AlPN₂, 2D sheet, +1.6% biaxial strain in its plane by HSE06 -> theoretical band gap 2.42 eV
CaCdAsBr (space group P-6m2) by PBE -> energy of formation -0.96 eV per atom
B1 lead monosulfide by PET-OMat-S (machine-learned potential) (remark: without LO-TO splitting) -> top optical phonon 41 cm⁻¹ [expt.: highest zone-centre phonon = 65.04 cm⁻¹ (300 K, zone-centre TO phonon)]
AgCrS₂ (silver chromium disulfide) (space group R3m), +2% uniaxial strain along [0001], other dimensions held by r2SCAN+rVV10 -> largest spin moment on one atom 3.047 μB [expt.: unstrained AgCrS2 (R3m): ordered moment = 2.66 μB (for Cr, 1.5 K, neutron powder diffraction)]
CoNiTe2 (space group P-3m1) by PBEsol -> density of states within about 0.2 eV of the Fermi level 0.732 states/eV per atom, mean Fermi velocity 3.524 10⁵ m/s
FeCo₄ (space group I4/mmm), -2% uniaxial strain along [100] by PBE -> density of states within about 0.2 eV of the Fermi level 0.934 states/eV per atom, spin polarisation near the Fermi level -58.01 %, largest spin moment on one atom 2.442 μB
WTi₃Si₂Ge₂ (space group Pmm2) by PET-OMAD-S (machine-learned potential) -> bulk modulus 148 GPa
Pb₂ZrTiO₆ (lead zirconate titanate 50/50) (space group P4mm), -2% biaxial strain in the (100) plane by HSEsol -> theoretical band gap 3.35 eV